DFT results

r2SCAN predicts that ScFeSi2 [Cmce] has a formation energy per atom of -0.6 eV/atom.
r2SCAN+U predicts that FeO8RbTi3 [Cm] has a formation energy per atom of -2.9 eV/atom.
r2SCAN gives monoclinic GaAlO3 [C2/m] an average volume per atom of 10 Å^3/atom.
r2SCAN predicts that CaGeTe2 [Pm] has an incompressibility of 33 GPa.
r2SCAN gives CaNb3O8 [Cm] a formation energy per atom of -2.9 eV/atom.
r2SCAN+U gives CuO11V4 [Cm] a calculated energy band gap of 1.0 eV.
r2SCAN gives AlCo6Sc12 [Im-3] a net spin moment of 0.0 μB per atom.
HSE06 gives B2FeO6Tl [R-3] a calculated Eg (direct) of 3.48 eV.
r2SCAN predicts that SiBCNH3Cl5 [P2_1/m] has a crystal density of 1.76 g/cm^3, an E_compound − E_competing phases of 112 meV per atom and a cohesive energy of 3.96 eV/atom.
r2SCAN+D4 predicts that CH4O2N2 [P2_12_12_1] has a net spin moment of 0.0 μB per atom.
In experiments on ZnS (P63mc), the band gap is 3.91 eV (2H, 2 K, gap at Gamma). DD-r2SCANH with spin-orbit coupling predicts that wurtzite ZnS [P63mc] has a calculated energy band gap of 4.0 eV.
r2SCAN gives SnNbS2 [P63/mmc] a net spin moment of 0.0 μB per atom.
vdW-DF3-opt2 gives HfTaSe4 [C2/m] a formation energy per atom of -1.0 eV/atom.
HSE06 gives CeCl6Cs2 [P-3m1] a calculated energy band gap of 3.2 eV.
r2SCAN predicts that LiC5H3O4N2·H2O [P1] has an incompressibility of 22 GPa.
r2SCAN gives a Hf3Lu4O12(10-4) slab [P-1] a surface formation energy of 1.1 J/m2.
r2SCAN gives As2Fe4Zr [Pnnm] a net spin moment of 1.4 μB per atom.
In experiments on GaP (F-43m), the linear thermal expansion coefficient is 5.3 10⁻⁶/K (zincblende, 300 K). a learned potential, quasi-harmonic to first order, on a structure that the potential relaxed and DFT didn't gives zinc-blende GaP an αc (300 K, MLIP) of 4.6 10⁻⁶/K.
r2SCAN predicts that Fe12Mn17 [I-43m] has an average volume per atom of 13 Å^3/atom.
r2SCAN predicts that an Au3Ga4Sr(102) slab [P4/mmm] has a workfunction of 3.9 eV.
r2SCAN gives a BaCuN(11-1) slab [C2/c] a surface formation energy of 0.8 J/m2.
r2SCAN+rVV10 gives a MgRuSn4(114) slab [I4/mcm] a surface formation energy of 0.9 J/m2.
In experiments on Li3O4P (Pmn21), the volume is 9.72 Å³/atom (diffraction). r2SCAN gives β-Li3O4P an average volume per atom of 10 Å^3/atom.
r2SCAN gives a MgO4Os(010) slab [Cmmm] a workfunction of 5.9 eV.